DFT-PBE run on NiCu₂Al (P2/m), -1% equibiaxial strain in (001) finished: distance from nickel to the furthest atom in its first coordination sphere = 2.702 Å
PBE+U run on InFeF4 (C2/c) finished: net spin moment = 0.0 μ_B/atom
vdW-DF2 run on Hf₈O₁₃ (R-3) finished: calculated smallest direct gap = 0.797 eV
DFT-PBEsol run on Sn₃Ge₃N₈ (Pm), -2.25% equibiaxial strain in (001) finished: elastic strain energy = 8.577 meV/atom, average of the two in-plane principal stresses (tension taken as positive) = -4.299 GPa
DFT-PBEsol run on La₂ScAlO₆ (R-3), +1.6% equibiaxial strain in (0001), other strain components zero finished: average nearest-neighbor distance ⟨dNN⟩ = 2.048 Å, minimum first-shell coordination distance d_min of O = 1.936 Å, distance from oxygen to the furthest atom in its first coordination sphere = 2.095 Å
PET-OMAD-S (machine-learned potential) run on NaSn₂As₂ (R-3m), +1.5% equibiaxial strain in (0001) finished: cell volume per atom = 26 Å³/atom [experiment: unstrained NaSn2As2 (R-3m): volume 25.55 Å³/atom (diffraction)]
DFT-PBEsol run on Sr4BiSb (Cmmm) finished: energy per atom referenced to the I4mm atomic arrangement = 0.265 meV/atom
PET-OMat-S (machine-learned potential) run on Sn₃Ge₇ (R3m), +2.25% equibiaxial strain in (0001) finished: elastic strain energy = 8.341 meV/atom, average of the two in-plane principal stresses (tension taken as positive) = 2.101 GPa
DFT-PBE run on ScCu2InO4 (P-3m1), -1% uniaxial strain along [1-100] finished: cell volume per atom = 14 Å³/atom
DFT-r2SCAN run on orthorhombic dicalcium silicide, under uniaxial strain of -1% in the [010] direction finished: cell volume per atom = 28 Å³/atom
DFT-PBE run on TaRuP₂ (Pmm2) finished: electronic density of states near the Fermi level (within about 0.2 eV) = 0.503 states/eV per atom, mean magnitude of the group velocity on the Fermi surface = 3.934 10⁵ m/s
PET-OMat-S (machine-learned potential) run on IrNi2GeSi2 (Pm) finished: formation energy = -0.4 eV per atom
PET-OMAD-S (machine-learned potential) run on delta-titanium mononitride, +1% equibiaxial strain in (110) (remark: without LO-TO splitting) finished: maximum zone-center phonon frequency (no LO-TO splitting) = 530 cm-1
rev-vdW-DF2 run on Re₂S₃Se (P3m1) finished: formation energy = -0.3 eV per atom
MACE-MPA-0 (machine-learned potential) run on Mo₆Cu₇ (R-3m), +3% equibiaxial strain in (0001) finished: elastic strain energy = 27.97 meV/atom, average of the two in-plane principal stresses (tension taken as positive) = 10.30 GPa
DFT-r2SCAN run on ZrPtSi (P4₂22) finished: electronic density of states near the Fermi level (within about 0.4 eV) = 0.592 states/eV per atom
DFT (LDA) run on ZrTiS4 (P-4m2), at 16 GPa finished: relative volume change = -11.00 %
revPBE run on AlInN₂ (P-4m2) finished: formation energy = -0.6 eV per atom
DFT-PBE run on GaAlSb2 (Cm), +1.5% uniaxial strain along [010] finished: cell volume per atom = 30 Å³/atom
HSE06@PBE run on SnPt₂S₆ (P-31m) finished: calculated VBM–CBM gap = 1.5 eV
DFT-PBE run on cotunnite-type strontium dihydride, -3.6% equibiaxial strain in (001) finished: a = 6.135 Å, lattice parameter b = 3.720 Å, unit cell dimension c = 7.468 Å, mass per unit volume = 3.493 g cm⁻³, average nearest-neighbor distance ⟨dNN⟩ = 2.467 Å, minimum first-shell coordination distance d_min of H = 2.400 Å [experiment: SrH2 (Pnma): a = 6.382, b = 3.874, c = 7.322 Å (powder X-ray diffraction, on the paper's own axes); unstrained SrH2 (distorted PbCl2 type, Pnma): density 3.27 g/cm³]
DFT-r2SCAN run on defect chalcopyrite zinc aluminum selenide, under uniaxial strain of -2% in the [001] direction finished: cell volume per atom = 24 Å³/atom [experiment: unstrained ZnAl2Se4 (I-4): volume 23.58 Å³/atom (diffraction)]
AM05 run on SiO₂ (silicon dioxide) (P1) finished: calculated VBM–CBM gap = 6.1 eV [experiment: SiO2 (phase not stated): band gap 9.0 eV (300 K)]
DFT-PBEsol run on Sn₅Si₇ (Cm) finished: cell volume per atom = 25 Å³/atom